Compound; Symmetry; System; measured; Theory; Remark; Result
InAl4AsPSb3; P1; P1 order with 80% unlike pairs; -; r²SCAN; doubtful; directional harmonic mean hole mass ⟨1/mh*⟩⁻¹ 0.226 mₑ
monoclinic La2LiO6Ru; P2_1/c; -; ordered moment = 2.2 μB (powder, for Ru, neutron diffraction); optB88-vdW; -; maximum site-projected spin moment 1.790 Bohr magnetons
trigonal CoFeGa; P3m1; -; -; PBEsol; -; "average DOS within approximately ±0.2 eV of the Fermi level 0.642 states/eV per atom; spin polarisation near the Fermi level -19.42 %; maximum site-projected spin moment 2.563 Bohr magnetons; magnetocrystalline anisotropy energy (MAE, easy axis positive) 0.003 meV atom⁻¹; MAE density (easy axis if positive) 0.046 MJ/m³; orbital moment of the most magnetic element 0.029 Bohr magnetons"
Ga2Al2AsSb3; Fmm2; -; -; PBEsol; -; calculated band gap Eg 0.3 eV
monoclinic ordered InZrSe1.5S1.5; Pm; -; -; r²SCAN; -; Debye temperature ΘD from the average sound velocity 216.8 K
tetragonal CNTiZr; P4/mmm; -; -; PET-OMAD-S (machine-learned potential); without LO-TO splitting; top zone-centre optical mode 656 cm^-1
trigonal AsIn6N4P; P3m1; -; -; HSE06; -; cell volume per atom 19 A^3/atom
triclinic PdS6Ti2; P-1; -; -; MS-B86bl; -; calculated band gap Eg 0.5 eV
monoclinic Ba2BiNbO6; C2/m; -; -; PBEsol; -; CBM effective mass 0.48 mₑ
Sc2CuC2; C2/m; -1% uniaxial strain along [001]; -; PBEsol; -; cell volume per atom 13 A^3/atom
monoclinic HO2Y; P2_1/m; -; -; HSE06; -; calculated band gap Eg 5.8 eV
MnPdNi5; Imm2; -; -; PET-OMat-S (machine-learned potential); -; "Hill shear modulus 90.79 GPa; polycrystalline Young's modulus (Hill) 240.1 GPa; Poisson's ratio νH in the Hill approximation 0.322; longitudinal sound velocity vl (polycrystalline) 6.062 km/s; aggregate shear-wave velocity VS 3.103 km/s; Debye temperature ΘD from the average sound velocity 459.3 K"
Kr; Fm-3m; at 4.5 GPa; Kr (solid, Fm-3m) at ambient pressure: band gap = 11.61 eV; optB86b-vdW; -; calculated band gap Eg 7.6 eV
tetragonal ordered Ta0.5Nb0.5Mo4; P4/m; -; -; OFR2; -; average DOS within approximately ±0.2 eV of the Fermi level 0.497 states/eV per atom
rhombohedral COS; R3m; -1% biaxial strain in the (10-10) plane; -; LDA; -; CBM effective mass 1.20 mₑ
tetragonal FeSi5; I4/mcm; -2% biaxial strain in the (001) plane; -; r²SCAN; -; "average DOS within approximately ±0.4 eV of the Fermi level 0.455 states/eV per atom; elastic strain energy 11.03 meV atom⁻¹; average of the two in-plane principal stresses (tension taken as positive) -7.143 GPa"
monoclinic Cd2In3VZn; C2/m; -; -; SevenNet-l3i5 (machine-learned potential); -; cell volume per atom 22 A^3/atom
tetragonal AsAu2LaSb; P4/nmm; -; -; AM05; -; calculated band gap Eg 0.0 eV
tetragonal Ga5LaPt; P4/mmm; -; -; PET-OMat-S (machine-learned potential); -; formation energy -0.6 eV atom⁻¹
orthorhombic Ge2Ru; Cmce; -; -; vdW-DF2; -; average DOS within approximately ±0.4 eV of the Fermi level 0.601 states/eV per atom
tetragonal Cl4KTl; I4_1/a; +3% biaxial strain in the (100) plane; -; PBEsol; -; calculated band gap Eg 2.3 eV
hexagonal Xe; P6_3/mmc; -; Xe (solid, Fm-3m): band gap = 9.27 eV; DD-r2SCANH; -; calculated band gap Eg 10.1 eV
orthorhombic CGe; Imm2; on the lattice of SiC; -; SOGGA; -; average DOS within approximately ±0.2 eV of the Fermi level 0.164 states/eV per atom
cubic AuW3; Pm-3n; -; -; PBEsol; -; bulk modulus K 296 GPa
monoclinic GaS3Sb3Te3; Pm; -1% uniaxial strain along [010]; -; rev-vdW-DF2; -; "elastic strain energy 0.659 meV atom⁻¹; uniaxial tensile stress (negative in compression) -0.751 GPa"
C13H6F3I2N; P212121; at 4 GPa; -; rVV10; doubtful: the cell isn't fully relaxed; calculated band gap Eg 1.6 eV
InMn2Rh3; P4/mmm; -; -; PET-OMat-S (machine-learned potential); -; bulk modulus K 154 GPa
monoclinic GeInS3; C2/m; at 0.5 GPa; -; SOGGA; -; CBM effective mass 0.29 mₑ
rhombohedral Ba2BrKO6; R-3; -; -; WC; doubtful; directional harmonic mean hole mass ⟨1/mh*⟩⁻¹ 4.176 mₑ
Ag3BiO4; Aem2; -; -; r²SCAN; -; average DOS within approximately ±0.4 eV of the Fermi level 0.341 states/eV per atom
tetragonal CoPd4Sn5; P4/mmm; -; -; MACE-MPA-0 (machine-learned potential); -; minimum optical phonon frequency ω_min at the Γ point (imaginary modes negative) 17.40 cm^-1
monoclinic BaS4SrZr; P2_1/m; -; -; r²SCAN; -; formation energy -2.1 eV atom⁻¹